Simulation summary

| Formula | Symmetry | Case | Functional | Remark | Result | measured |
|---|---|---|---|---|---|---|
| SrCd4Mg | No. 123 | - | HISS | - | atomic volume 25.3 Å³ per atom | - |
| MgHgZn2Te4 | Amm2 | +1% biaxial strain in the (010) plane | HSE06 | - | atomic volume 32.0 Å³ per atom | - |
| Pt2BiSbAs2 | No. 4 | - | PBEsol | - | atomic volume 20.7 Å³ per atom | - |
| Nb3VO10 | No. 1 | (001) in-plane biaxial strain of -0.8% | r2SCAN | - | lattice constant a 4.794 Å; lattice parameter b 5.472 Å; c lattice constant 6.746 Å; density ρ 5.058 g/cm3; mean distance to the closest neighbouring atom 1.817 Å; distance from niobium to the closest atom in its first coordination shell 1.777 Å | - |
| MgCdZnSnS4 | No. 82 | - | PBEsol | - | directionally averaged hole effective mass (harmonic mean) 0.694 m₀ | - |
| Ru2Ta2C3 | No. 12 | - | MACE-MPA-0 (machine-learned potential) | - | bulk elastic modulus 205 GPa | - |
| Cr3FeAl4 | P4/mmm | - | PBEsol | not the ground state | atomic volume 13.0 Å³ per atom | - |
| Sn4S3Se | No. 38 | - | GW (G0W0 from HSE06) | - | calculated VBM–CBM gap 0.71 eV | SnS0.75Se0.25 (alloy, orthorhombic, Pnma): smallest direct gap = 1.2 eV (film, UV-Vis transmission) |
| WCo4Rh4 | No. 8 | - | r2SCAN | doubtful | atomic volume 12.9 Å³ per atom | - |
| GaAl3N3Sb | P3m1 | - | SevenNet-0 (machine-learned potential) | doubtful: it includes the strain energy of another functional's geometry | formation energy per atom -0.88 eV per atom | - |
| C4H6Cl10Ge4 | No. 2 | - | r²SCAN+D3(BJ) | - | directionally averaged hole effective mass (harmonic mean) 1.776 m₀ | - |
| La2Ni4CuSi3 | No. 115 | -1.5% equibiaxial strain in (110), other strain components zero | SevenNet-0 (machine-learned potential) | - | E(ε) − E(0) 5.830 meV atom⁻¹; average of the two in-plane principal stresses (tension taken as positive) -3.985 GPa | - |